First-principles data

## tetragonal RuMg (P4/mmm)
GGA-PBE results
electronic density of states near the Fermi level (within about 0.2 eV): 1.487 states/eV per atom
average band velocity magnitude at EF: 3.493 10⁵ m/s

## SnWO5 (Pm), at 20 GPa
GW (G0W0 from PBE) results
calculated band gap Eg: 1.89 eV

## rocksalt yttrium nitride (Fm-3m)
LDA results
remark: doubtful: the gap is so narrow that the bands may be crossed or inverted
calculated Eg (direct): 0.420 eV
measured: smallest direct gap 1.45 eV (powder, optical absorption edge)

## trigonal GaAlPSb (P3m1), keeping the GaAlAsSb lattice
GGA-PBEsol results
bulk modulus B: 48 GPa

## monoclinic NbPt2Se4Te2 (C2/m)
GGA-PBE results
electronic density of states near the Fermi level (within about 0.2 eV): 0.749 states/eV per atom

## tetragonal Ca2TiNbO6 (P4/mmm)
WC results
remark: doubtful: it includes the strain energy of another functional's geometry
formation energy: -3.01 eV atom⁻¹

## monoclinic rubidium fluorosulfite (P21/m), +2% biaxial strain parallel to (001)
mBJ results
remark: doubtful
orientationally averaged effective hole mass (harmonic average): 7.001 m_e

## fcc copper
LDA results
volume: 11.1 A^3/atom
measured: volume 11.81 Å³/atom (diffraction)

## In4P3As (Cm), +1.5% biaxial strain in the (001) plane, other dimensions held
MACE-MPA-0 (machine-learned potential) results
E_strain: 5.213 meV per atom
mean in-plane stress (negative in compression): 1.977 GPa

## tetragonal TiMoRh3Co3 (P4mm)
GGA-PBEsol results
formation energy: -0.32 eV atom⁻¹

## orthorhombic Ta3VO10 (Amm2), +1.6% biaxial strain parallel to (001)
GGA-PBEsol results
calculated Eg (direct): 1.918 eV

## stage-1 LiC6, +3% biaxial strain parallel to (0001)
GFN1-xTB (tight binding) results
calculated band gap Eg: 0.00 eV
measured: unstrained LiC6 (P6/mmm): band gap 0 eV (a metal, no gap)

## trigonal YZn2Si2 (P-3m1)
GGA-PBE results
remark: doubtful: it includes the strain energy of another functional's geometry
formation energy: -0.28 eV atom⁻¹

## trigonal Mo2S3Te (P3m1)
LDA results
formation energy: -0.84 eV atom⁻¹

## monoclinic Y3Sc4N7 (Cm), -2% biaxial strain parallel to (001)
GGA-PBE results
E_strain: 14.02 meV per atom
mean in-plane stress (negative in compression): -8.669 GPa

## trigonal Ga2BP3 (P3m1), at a pressure of 1.5 GPa
GGA-PBE results
volume: 17.5 A^3/atom

## LiBSeTe (Pmm2)
LAK results
remark: doubtful: it includes the strain energy of another functional's geometry
formation energy: -0.26 eV atom⁻¹

## alpha-tin, uniaxially strained by +1.6% along [001], zero transverse strain
GGA-PBEsol results
lowest optical phonon frequency at Γ (imaginary shown as negative): 178.6 cm^-1

## CdSiBi2 (P3m1)
LDA results
unit-cell edge length a: 4.497 Å
lattice parameter c: 7.460 Å
ρ: 7.097 g/cm3
mean NN distance: 2.703 Å

## monoclinic CoNi7Ge4Si4 (Pm), -2% biaxial strain parallel to (010)
r²SCAN results
unit-cell edge length a: 5.078 Å
length of lattice vector b: 3.457 Å
lattice parameter c: 11.24 Å
ρ: 7.345 g/cm3
mean NN distance: 2.280 Å
minimum first-shell distance around Si: 2.232 Å

## InGaO3 (P63/mmc)
GGA-PBEsol results
volume: 11.7 A^3/atom
measured: volume 11.42 Å³/atom (diffraction)

## orthorhombic Cs2MnTe2 (Ibam), -4.5% [010] uniaxial strain
GGA-PBEsol results
volume: 41.0 A^3/atom
measured: unstrained Cs2MnTe2 (Ibam): volume 43.20 Å³/atom (diffraction)

## PtCoSi (F-43m)
WC results
electronic density of states near the Fermi level (within about 0.2 eV): 0.521 states/eV per atom
average band velocity magnitude at EF: 5.578 10⁵ m/s

## cubic strontium titanate (Pm-3m), +1% biaxial strain parallel to (001)
PET-MAD-S 1.6 (machine-learned potential) results
E_strain: 2.629 meV per atom
mean in-plane stress (negative in compression): 3.494 GPa